Calculated properties

According to r2SCAN, RbGaTe2 in P63/mmc (remark: doubtful: the gap is so narrow that the bands may be crossed or inverted) has a theoretical minimum direct band gap of 0.405 eV.

At the PET-OMAD-S (machine-learned potential) level, Si6C5Ge in Pmm2 shows an average volume per atom of 11.6 A^3/atom.

According to PBE, orthorhombic Fe3CoPt3Ni5 in Pmm2 has a N(E) within ~0.4 eV of E_F of 0.838 states/eV per atom, a near-E_F spin polarization of -54.21 % and a largest on-site spin moment of 3.050 μ_B.

At the PBEsol level, trigonal SnSi5 in P3m1 (remark: without LO-TO splitting) shows a highest Γ-point phonon frequency of 482 1/cm.

At the PBEsol level, orthorhombic WTiO4 in Pmn2_1 (ε_biax = -2% in the (001) plane) shows a N(E) within ~0.4 eV of E_F of 0.414 states/eV per atom, an E(ε) − E(0) of 8.246 meV atom⁻¹ and a mean in-plane stress σ_∥ (positive = tensile) of -5.860 GPa.

At the vdW-DF-cx level, rhombohedral MoReS2Se2 in R3m shows a N(E) within ~0.2 eV of E_F of 0.494 states/eV per atom.

At the optB86b-vdW level, TaMoS2Te2 in P3m1 (+1.6% biaxial strain in the (0001) plane) shows a N(E) within ~0.2 eV of E_F of 0.564 states/eV per atom.

According to MEAM (force field), Fe3Co2Ni in P4/mmm (remark: without LO-TO splitting) has a highest Γ-point phonon frequency of 282 1/cm.

According to r2SCAN, monoclinic Sb2O5 in P2_1/c (under 5 GPa pressure) has a distance from antimony to the furthest atom in its first coordination sphere of 2.128 Å and a relative volume change of -2.998 %.

At the PBEsol level, kalsilite KAlSiO4 in P31c (ε_biax = -2% in the (0001) plane) shows a hole eff. mass (directional harmonic avg.) of 1.853 m_0, an E(ε) − E(0) of 4.827 meV atom⁻¹ and a mean in-plane stress σ_∥ (positive = tensile) of -2.507 GPa.

According to PW91, trigonal Lu2ScMg9 in P-3m1 has a N(E) within ~0.4 eV of E_F of 0.800 states/eV per atom.

At the MACE-MPA-0 (machine-learned potential) level, tetragonal CaPdCoAs2 in I-4m2 shows a compression modulus of 73 GPa.

According to PBE, cubic La2ScBiO6 in Fm-3m (remark: doubtful: it includes the strain energy of another functional's geometry) has an E_form of -2.33 eV per atom.

According to LDA, monoclinic AlB5N6 in Cm (ε_biax = +0.8% in the (001) plane) (remark: doubtful) has a hole eff. mass (directional harmonic avg.) of 1.112 m_0.

At the r2SCAN level, rhombohedral Ta4WC5 in R-3m (ε_biax = -1.5% in the (0001) plane) shows a N(E) within ~0.2 eV of E_F of 0.314 states/eV per atom, an E(ε) − E(0) of 9.938 meV atom⁻¹ and a mean in-plane stress σ_∥ (positive = tensile) of -9.710 GPa.

At the MACE-MPA-0 (machine-learned potential) level, InAl5 in P2/m (remark: without LO-TO splitting) shows a highest Γ-point phonon frequency of 250 1/cm.

According to rVV10, orthorhombic CdSnO2 in Cmc2_1 (remark: doubtful: the gap is so narrow that the bands may be inverted) has a hole eff. mass (directional harmonic avg.) of 0.655 m_0.

At the r2SCAN level, hexagonal Ta3AlC2 in P6_3/mmc shows a lattice parameter a of 3.089 Å, a unit-cell edge length c of 19.22 Å, a volumetric mass density of 12.41 g/cm3, an average nearest-neighbor distance of 2.304 Å, a shortest Al–neighbor distance in the first coordination shell of 2.851 Å and a distance from aluminum to the furthest atom in its first coordination sphere of 3.089 Å. When it is measured, a = 3.09, c = 19.15 Å (MAX phase) and the density is 12.2 g/cm³ (theoretical density from lattice parameters).

According to r2SCAN+rVV10, an ultrathin sheet of MnBiSbTe4 (strained +2.4% along both in-plane axes) has a valence band maximum below the vacuum level of 5.04 eV.

According to PET-OMat-S+D3(BJ) (machine-learned potential), trigonal ordered AlSe0.5S0.5 in P3m1 has an average volume per atom of 22.9 A^3/atom.

At the WC level, 18R-ZnS (-1% uniaxial deformation along [0001]) shows a hole eff. mass (directional harmonic avg.) of 0.401 m_0. In the lab, unstrained ZnS (phase not stated) shows a hole mass of 0.58 m_e (300 K, zincblende and wurtzite not distinguished).

According to LDA, orthorhombic In2AlAs2Sb in Imm2 (remark: without LO-TO splitting) has a highest Γ-point phonon frequency of 334 1/cm.

At the PBE level, CoPt7Si8 in Pm shows an E_form of -0.66 eV per atom.

According to PBE, wurtzite InN has a lowest optical phonon frequency at Γ (imaginary shown as negative) of 83.49 1/cm.

At the LDA level, orthorhombic InS in Pnnm (initialized in the P21/c phase) (remark: doubtful: it relaxed to a cell whose proportions differ from the given one's by over 8%) shows a theoretical bandgap of 0.39 eV. When InS (Pnnm) is measured, the band gap is 2.07 eV (β, orthorhombic, indirect).

According to PBEsol, trigonal ordered Si0.5Ge0.5 in P3m1 has a shear modulus (VRH average) of 56.75 GPa, a VRH Young's modulus of 138.2 GPa, an elastic tensor component C11 of 168.2 GPa, an elastic tensor component C12 of 45.93 GPa and an elastic tensor component C13 of 29.28 GPa.

At the revTPSS level, orthorhombic ordered Sn0.5Ge0.5O2 in Pnc2 (ε_biax = -1.5% in the (001) plane) shows a m_e* of 0.20 m_0.

At the r2SCAN level, cubic Ag3YBr6 in Fm-3m shows a volumetric mass density of 4.503 g/cm3, an average nearest-neighbor distance of 2.966 Å, a lattice parameter a of 10.96 Å and an average distance from the Ag site to the atoms in its nearest-neighbour shell of 3.647 Å.

According to rev-vdW-DF2, BC8 Ge has an average volume per atom of 22.0 A^3/atom. Measurements on Ge (Fd-3m) find a volume of 22.64 Å³/atom (298 K, diffraction).

At the PBE level, orthorhombic Cu4AgCl5 in Immm shows a volumetric mass density of 4.862 g/cm3, an average nearest-neighbor distance of 2.493 Å, a lattice parameter a of 3.552 Å, a b of 5.712 Å, a unit-cell edge length c of 18.15 Å and a mean bond length between the Cu site and its 6 nearest neighbours of 2.616 Å.

According to PBEsol, monoclinic ordered GaP0.75As0.25 in Cm (-1.5% uniaxial deformation along [010]) has a hole eff. mass (directional harmonic avg.) of 0.165 m_0.

According to r2SCAN, Ag5PS4Cl2 in Amm2 has an E_form of -0.41 eV per atom.